{"compound": "Na-doped CuInSe2 (10^15 cm⁻³) grown at 350 °C with an anion share of 1 and a Cu share of 1", "method": "VASP (PBEsol with hybrid band edges)", "log10 of the holes per cm³": 16.11, "log10 of the compensating charge per cm³": 19.41, "supersaturation [eV]": -0.246}
{"compound": "anion-first junction between AlIn3P2As2 and underlying AlGa3As2Sb2 held at −0.5% strain", "method": "DFT-PBEsol", "size of the barrier's strain [%]": 0.269}
{"compound": "AlSb, doped with 10^20 cm⁻³ Zn, grown at 900 °C with anion share 0.67", "method": "VASP (PBEsol with hybrid band edges)", "log10 of the holes per cm³": 19.93, "acceptor level [eV]": 0.0335, "supersaturation [eV]": -0.0338}
{"compound": "W2ZnO2S5", "space_group": "C2", "method": "r²SCAN+D4", "net magnetic moment [μB/atom]": 0.00}
{"compound": "Pt2Mg2Ba", "space_group": "I4/mmm", "system": "(103) slab", "method": "DFT-r2SCAN", "surface energy [J/m2]": 0.83}
{"compound": "Ge-doped GaAs (1.2×10¹⁴ cm⁻³) under +0.44% strain", "method": "VASP (r²SCAN)", "remark": "the next with an even envelope", "splitting to the next level [meV]": 17.9}
{"compound": "ScAcO3", "space_group": "R-3c", "method": "DFT-r2SCAN", "net magnetic moment [μB/atom]": 0.00}
{"compound": "Ac2Ru2Al", "space_group": "Cmce", "method": "DFT-r2SCAN", "density [g/cm³]": 9.57, "cohesive energy [eV/atom]": 4.97, "states at Fermi level [per eV per atom]": 0.545}
{"compound": "Si with 7.5×10¹⁴ cm⁻³ B at −0.1% strain", "method": "VASP (PBEsol)", "binding energy [meV]": 39.1, "rms radius [nm]": 2.89, "freeze-out temperature [K]": 68.6}
{"compound": "Al2TeO6", "space_group": "P-31m", "method": "r²SCAN+rVV10", "volume [Å³/atom]": 9.2}
{"compound": "TlPd2", "space_group": "Pnma", "method": "DFT-r2SCAN", "formation energy [eV/atom]": -0.24}
{"compound": "Tb2Ni3Ir", "space_group": "R-3m", "system": "(10-11) surface", "method": "RPBE", "adsorption energy of N by RPBE [eV]": -0.66}
{"compound": "Rb3MgP3H4O4", "space_group": "P-1", "method": "DFT-r2SCAN", "calculated least direct gap [eV]": 2.64}
{"compound": "rock-salt calcium monosulfide", "method": "Slack's formula on r²SCAN's elastic constants", "lattice thermal conductivity at 300 K by Slack's formula [W/(m K)]": 40.5}
{"compound": "BaPtZn", "space_group": "P63/mmc", "system": "(10-11) surface", "method": "r²SCAN+rVV10", "surface energy [J/m2]": 0.92}
{"compound": "NbKS2", "space_group": "P63/mmc", "method": "r²SCAN+rVV10", "calculated band gap [eV]": 0.88}
{"compound": "ZnK2SiO4", "space_group": "I-4", "method": "DFT-r2SCAN", "electronic permittivity by r2SCAN": 2.73}
{"compound": "HfAsSe", "space_group": "P4/nmm", "system": "(001) slab", "method": "r²SCAN+rVV10", "work function [eV]": 4.42}
{"compound": "AlPtMg", "space_group": "Pnma", "method": "DFT-r2SCAN", "volume [Å³/atom]": 16.7}
{"compound": "yttrium(III) fluoride", "space_group": "P63/mmc", "method": "DFT-r2SCAN", "calculated band gap [eV]": 8.23}
{"compound": "HfO2: polar orthorhombic HfO2 with 1 O, 1 Y and 2 H added, and 1 Hf removed, in charge state +1, structure e17511", "method": "Our DFT code (PBEsol)", "energy from the start [eV]": 0.11}
{"compound": "CuKTe", "space_group": "P4/nmm", "method": "r²SCAN+rVV10", "net magnetic moment [μB/atom]": 0.00}
{"compound": "VPbO3Cl", "space_group": "C2/m", "method": "r²SCAN+rVV10", "volume [Å³/atom]": 16.2}
{"compound": "RhLaSi", "space_group": "P213", "method": "DFT-r2SCAN", "density [g/cm³]": 6.87, "energy above competing phases [meV/atom]": -35, "cohesive energy [eV/atom]": 5.73, "states at Fermi level [per eV per atom]": 0.30}
{"compound": "ZnRh2NaSb", "space_group": "I4/mmm", "method": "DFT-HSE06", "calculated band gap [eV]": 0.00}
{"compound": "pyrochlore cadmium pyrotantalate", "system": "(110) slab", "method": "r²SCAN+rVV10", "semilocal ionisation energy [eV]": 5.27, "semilocal electron affinity [eV]": 2.65}
{"compound": "CuLiSe", "space_group": "P4/nmm", "method": "DFT-r2SCAN", "formation energy [eV/atom]": -0.77}
{"compound": "SnInRh", "space_group": "Fmmm", "method": "DFT-r2SCAN", "density [g/cm³]": 9.42, "energy above competing phases [meV/atom]": 33, "cohesive energy [eV/atom]": 4.09, "states at Fermi level [per eV per atom]": 0.38}
{"compound": "C11H9O10", "space_group": "R-3", "method": "DD-r²SCANH", "calculated band gap [eV]": 8.09}
{"compound": "TlV6S8", "space_group": "P-3", "system": "no spin", "method": "DFT-r2SCAN", "density [g/cm³]": 5.34, "cohesive energy [eV/atom]": 4.67, "states at Fermi level [per eV per atom]": 0.303}
{"compound": "dilithium oxide", "space_group": "Fm-3m", "method": "HSE06, on the structure from r²SCAN", "electronic permittivity in HSE06": 2.69, "expt.": "electronic permittivity = 2.68 (infrared reflectivity)"}
{"compound": "ThAgAsO", "space_group": "P4/nmm", "method": "HSE06+D3", "calculated band gap [eV]": 0.19}